an estimate of Ce³⁺'s light (r2SCAN+U ΔSCF and a learned potential's force constants) gives monoclinic YLiSiO4 (space group P2_1/c) a Ce(III) luminescence Stokes shift (est.) of 0.45 eV and an estimated bandwidth of each component of the Ce³⁺ emission doublet at room temperature of 271 meV.

an estimate of Ce³⁺'s light (r2SCAN+U ΔSCF and a learned potential's force constants) predicts that elpasolite cesium sodium gadolinium chloride has a Ce(III) luminescence Stokes shift (est.) of 0.13 eV and an estimated bandwidth of each component of the Ce³⁺ emission doublet at room temperature of 140 meV.

an estimate of Ce³⁺'s light (PBEsol ΔSCF and a learned potential's force constants) gives Gd3GaO6 (space group Cmc21) a Ce(III) luminescence Stokes shift (est.) of 0.36 eV and an estimated bandwidth of each component of the Ce³⁺ emission doublet at room temperature of 246 meV.

an estimate of Ce³⁺'s light (PBEsol ΔSCF and a learned potential's force constants) gives Sr2Y2Hf2O9 (space group P-3c1) (site: Sr) a Ce(III) luminescence Stokes shift (est.) of 0.88 eV and an estimated bandwidth of each component of the Ce³⁺ emission doublet at room temperature of 383 meV.

an estimate of Ce³⁺'s light (PBEsol ΔSCF and a learned potential's force constants) gives orthorhombic La2Sr2O5 (space group Cmce) a Ce(III) luminescence Stokes shift (est.) of 0.27 eV and an estimated bandwidth of each component of the Ce³⁺ emission doublet at room temperature of 218 meV.

an estimate of Ce³⁺'s light (r2SCAN+U ΔSCF and a learned potential's force constants) gives orthorhombic BZBP (Ba3ZnB5O10(PO4)) (space group Pmn2_1) a Ce(III) luminescence Stokes shift (est.) of 0.15 eV and an estimated bandwidth of each component of the Ce³⁺ emission doublet at room temperature of 159 meV.

an estimate of Ce³⁺'s light (PBEsol ΔSCF and a learned potential's force constants) predicts that orthorhombic KGdCO3F2 (space group Fddd) has a Ce(III) luminescence Stokes shift (est.) of 0.22 eV and an estimated bandwidth of each component of the Ce³⁺ emission doublet at room temperature of 193 meV.

an estimate of Ce³⁺'s light (r2SCAN+U ΔSCF and a learned potential's force constants) gives orthorhombic Al2SrSe4 (space group Cccm) a Ce(III) luminescence Stokes shift (est.) of 0.04 eV and an estimated bandwidth of each component of the Ce³⁺ emission doublet at room temperature of 79 meV.

an estimate of Ce³⁺'s light (PBEsol ΔSCF and a learned potential's force constants) predicts that barium chlorapatite (Ba5(PO4)3Cl) has a Ce(III) luminescence Stokes shift (est.) of 0.26 eV and an estimated bandwidth of each component of the Ce³⁺ emission doublet at room temperature of 203 meV.

an estimate of Ce³⁺'s light (r2SCAN+U ΔSCF and a learned potential's force constants) gives tetragonal Gd4Na5Si4O16F (space group I-4) a Ce(III) luminescence Stokes shift (est.) of 0.61 eV and an estimated bandwidth of each component of the Ce³⁺ emission doublet at room temperature of 309 meV.

an estimate of Ce³⁺'s light (r2SCAN+U ΔSCF and a learned potential's force constants) gives cubic CaSiO3 perovskite (space group Pm-3m) a Ce(III) luminescence Stokes shift (est.) of 0.34 eV and an estimated bandwidth of each component of the Ce³⁺ emission doublet at room temperature of 234 meV.

an estimate of Ce³⁺'s light (r2SCAN+U ΔSCF and a learned potential's force constants) predicts that apatite-type La3Ba2Si3O12F has a Ce(III) luminescence Stokes shift (est.) of 0.29 eV and an estimated bandwidth of each component of the Ce³⁺ emission doublet at room temperature of 221 meV.

an estimate of Ce³⁺'s light (r2SCAN+U ΔSCF and a learned potential's force constants) predicts that monoclinic LuLiCl4 (space group P2/c) has a Ce(III) luminescence Stokes shift (est.) of 0.16 eV and an estimated bandwidth of each component of the Ce³⁺ emission doublet at room temperature of 154 meV.

an estimate of Ce³⁺'s light (PBEsol ΔSCF and a learned potential's force constants) gives monoclinic C3A (Ca3Al2O6) (space group P2_1) (remark: in a strongly distorted host) a Ce(III) luminescence Stokes shift (est.) of 0.42 eV and an estimated bandwidth of each component of the Ce³⁺ emission doublet at room temperature of 270 meV.

an estimate of Ce³⁺'s light (PBEsol ΔSCF and a learned potential's force constants) gives orthorhombic lanthanum strontium aluminate (SrLaAlO4) (space group P2_12_12_1) a Ce(III) luminescence Stokes shift (est.) of 0.38 eV and an estimated bandwidth of each component of the Ce³⁺ emission doublet at room temperature of 246 meV.

an estimate of Ce³⁺'s light (r2SCAN+U ΔSCF and a learned potential's force constants) gives CaFe2O4-type strontium yttrate a Ce(III) luminescence Stokes shift (est.) of 0.33 eV and an estimated bandwidth of each component of the Ce³⁺ emission doublet at room temperature of 243 meV.

an estimate of Ce³⁺'s light (r2SCAN+U ΔSCF and a learned potential's force constants) predicts that monoclinic Sr3Li4Si2N6 (space group C2/m) has a Ce(III) luminescence Stokes shift (est.) of 0.22 eV and an estimated bandwidth of each component of the Ce³⁺ emission doublet at room temperature of 196 meV.

an estimate of Ce³⁺'s light (r2SCAN+U ΔSCF and a learned potential's force constants) predicts that orthorhombic LuSeO3Cl (space group Pnma) has a Ce(III) luminescence Stokes shift (est.) of 0.22 eV and an estimated bandwidth of each component of the Ce³⁺ emission doublet at room temperature of 202 meV.

an estimate of Ce³⁺'s light (r2SCAN+U ΔSCF and a learned potential's force constants) gives orthorhombic ZrCa2O4 (space group Pbam) a Ce(III) luminescence Stokes shift (est.) of 0.35 eV and an estimated bandwidth of each component of the Ce³⁺ emission doublet at room temperature of 253 meV.

an estimate of Ce³⁺'s light (r2SCAN+U ΔSCF and a learned potential's force constants) predicts that hexagonal La2Si3O9 (space group P6_3/m) has a Ce(III) luminescence Stokes shift (est.) of 0.60 eV and an estimated bandwidth of each component of the Ce³⁺ emission doublet at room temperature of 334 meV.

an estimate of Ce³⁺'s light (PBEsol ΔSCF and a learned potential's force constants) predicts that hexagonal Sr3BO3P (space group P6_3/mmc) has a Ce(III) luminescence Stokes shift (est.) of 0.21 eV and an estimated bandwidth of each component of the Ce³⁺ emission doublet at room temperature of 187 meV.

an estimate of Ce³⁺'s light (r2SCAN+U ΔSCF and a learned potential's force constants) predicts that orthorhombic Ga2CaB2O7 (space group Cmcm) has a Ce(III) luminescence Stokes shift (est.) of 0.11 eV and an estimated bandwidth of each component of the Ce³⁺ emission doublet at room temperature of 139 meV.

an estimate of Ce³⁺'s light (r2SCAN+U ΔSCF and a learned potential's force constants) gives scheelite-type barium molybdate(VI) a Ce(III) luminescence Stokes shift (est.) of 0.51 eV and an estimated bandwidth of each component of the Ce³⁺ emission doublet at room temperature of 310 meV.

an estimate of Ce³⁺'s light (r2SCAN+U ΔSCF and a learned potential's force constants) predicts that orthorhombic SrRb2Br4 (space group Pbam) has a Ce(III) luminescence Stokes shift (est.) of 0.15 eV and an estimated bandwidth of each component of the Ce³⁺ emission doublet at room temperature of 146 meV.

an estimate of Ce³⁺'s light (r2SCAN+U ΔSCF and a learned potential's force constants) gives orthorhombic GdCsSiS4 (space group P2_12_12_1) a Ce(III) luminescence Stokes shift (est.) of 0.26 eV and an estimated bandwidth of each component of the Ce³⁺ emission doublet at room temperature of 200 meV.

an estimate of Ce³⁺'s light (r2SCAN+U ΔSCF and a learned potential's force constants) gives monoclinic La4Sr3O9 (space group Cc) a Ce(III) luminescence Stokes shift (est.) of 0.52 eV and an estimated bandwidth of each component of the Ce³⁺ emission doublet at room temperature of 290 meV.

an estimate of Ce³⁺'s light (r2SCAN+U ΔSCF and a learned potential's force constants) predicts that Ba4Mg(CN2)4F2 (space group P21/c) has a Ce(III) luminescence Stokes shift (est.) of 0.31 eV and an estimated bandwidth of each component of the Ce³⁺ emission doublet at room temperature of 224 meV.

an estimate of Ce³⁺'s light (PBEsol ΔSCF and a learned potential's force constants) gives alpha-tristrontium phosphate (space group R-3m) a Ce(III) luminescence Stokes shift (est.) of 0.06 eV and an estimated bandwidth of each component of the Ce³⁺ emission doublet at room temperature of 99 meV.

an estimate of Ce³⁺'s light (PBEsol ΔSCF and a learned potential's force constants) gives X1-lanthanum monosilicate a Ce(III) luminescence Stokes shift (est.) of 0.10 eV and an estimated bandwidth of each component of the Ce³⁺ emission doublet at room temperature of 133 meV.

an estimate of Ce³⁺'s light (PBEsol ΔSCF and a learned potential's force constants) predicts that rhombohedral YLa3O6 (space group R-3) has a Ce(III) luminescence Stokes shift (est.) of 0.24 eV and an estimated bandwidth of each component of the Ce³⁺ emission doublet at room temperature of 211 meV.

an estimate of Ce³⁺'s light (r2SCAN+U ΔSCF and a learned potential's force constants) predicts that Sr3Lu4O9 (space group R3) (site: Sr1) has a Ce(III) luminescence Stokes shift (est.) of 0.64 eV and an estimated bandwidth of each component of the Ce³⁺ emission doublet at room temperature of 329 meV.

an estimate of Ce³⁺'s light (r2SCAN+U ΔSCF and a learned potential's force constants) gives monoclinic Ta2Sr3O8 (space group C2/c) a Ce(III) luminescence Stokes shift (est.) of 0.49 eV and an estimated bandwidth of each component of the Ce³⁺ emission doublet at room temperature of 292 meV.